Simulation summary

With DFT-PBEsol, we obtain for rhombohedral Zr3NbC2N2 [#166] a volume of 11.8 Å³ per atom.

With MACE-MPA-0 (machine-learned potential), we obtain for orthorhombic V4Ni2P3 [#38] a volume of 11.9 Å³ per atom.

With rev-vdW-DF2, we obtain for monoclinic Sb8Se3 [#12] a volume of 29.3 Å³ per atom.

Calculations on tetragonal BaSnS3 [#99] with DFT-PBEsol yield a volume of 26.9 Å³ per atom.

With DFT (r2SCAN), we obtain for WFe5Al4 [P4/mmm] a volume of 12.8 Å³ per atom.

With DFT (r2SCAN), we obtain for SrScSn [P4/nmm] a volume of 31.6 Å³ per atom.

With DFT (r2SCAN), we obtain for Sn2SiGe3 [I-4m2] a volume of 26.1 Å³ per atom.

Calculations on triclinic Hf4Zr3ScAl12 [#1] with PET-OMat-S (machine-learned potential) yield a volume of 18.6 Å³ per atom.

Calculations on monoclinic Bi6Sb4SeS [#12] with PET-OMat-S (machine-learned potential) yield a volume of 30.9 Å³ per atom.

With DFT (r2SCAN), we obtain for MoPtPd [Imm2] a volume of 14.9 Å³ per atom.

Calculations on Pb2CdI6 [P-31m] with r²SCAN+D3(BJ) yield a volume of 41.0 Å³ per atom.

Calculations on monoclinic Sc4BiSbS2 [#15] with hybrid DFT (HSE06) yield a volume of 22.1 Å³ per atom.

With r²SCAN+D3(BJ), we obtain for monoclinic PdTa2S4Te2 [#12] a volume of 21.9 Å³ per atom.

With DFT (r2SCAN), we obtain for orthorhombic SrSnO3 [Pnma] a volume of 13.3 Å³ per atom. Experiment gives it a volume of 13.07 Å³/atom (diffraction).

Calculations on Pd2Co3NiSn8 [P1] with DFT-PBEsol yield a volume of 18.3 Å³ per atom.

With MACE-MPA-0+D3(BJ) (machine-learned potential), we obtain for rhombohedral HfSeHI [#160] a volume of 20.7 Å³ per atom.

With DFT-PBEsol, we obtain for tetragonal TaVFe [#125] a volume of 13.9 Å³ per atom.

Calculations on tetragonal ordered Ba0.8Sr0.2Au [#123] with DFT (r2SCAN) yield a volume of 30.9 Å³ per atom.

With DFT-PBEsol, we obtain for monoclinic Pd6Ni2AgSn3 [#12] a volume of 15.2 Å³ per atom.

With HSE06+D3, we obtain for Sc2BiSbTe6 [Cm] a volume of 32.3 Å³ per atom.

Calculations on tetragonal NbAu4 [#139] with DFT (r2SCAN) yield a volume of 17.5 Å³ per atom.

Calculations on hexagonal Sc6NiPt3Cu6 [#174] with PET-OMat-S (machine-learned potential) yield a volume of 17.0 Å³ per atom.

With DFT (r2SCAN), we obtain for tetragonal Ta2VMo3 [#123] a volume of 15.9 Å³ per atom.

With PET-OMat-S (machine-learned potential), we obtain for orthorhombic Y3PAs2 [#71] a volume of 24.1 Å³ per atom.

Calculations on La2Ni3MnSi4 [P-4m2] with DFT (r2SCAN) yield a volume of 16.6 Å³ per atom.

Calculations on orthorhombic CaPbSn2S4 [#74] with DFT (r2SCAN) yield a volume of 25.0 Å³ per atom.

Calculations on hexagonal PdPtAg7 [#174] with EAM (force field) yield a volume of 16.6 Å³ per atom.

With DFT-PBEsol, we obtain for Sn2Cd2S2TeSe [Pmm2] a volume of 24.2 Å³ per atom.

Calculations on CdHgGeSiP4 [I-4] with hybrid DFT (HSE06) yield a volume of 21.8 Å³ per atom.

Calculations on triclinic W2Mo13 [#2] with MACE-MPA-0 (machine-learned potential) yield a volume of 15.7 Å³ per atom.

Calculations on tetragonal BaSiN2 [#122] with hybrid DFT (HSE06) yield a volume of 14.3 Å³ per atom. As measured, BaSiN2 (Cmce) has a volume of 15.09 Å³/atom (150 K, diffraction).

Calculations on ZrScIr3In2 [Pm] with DFT (r2SCAN) yield a volume of 18.7 Å³ per atom.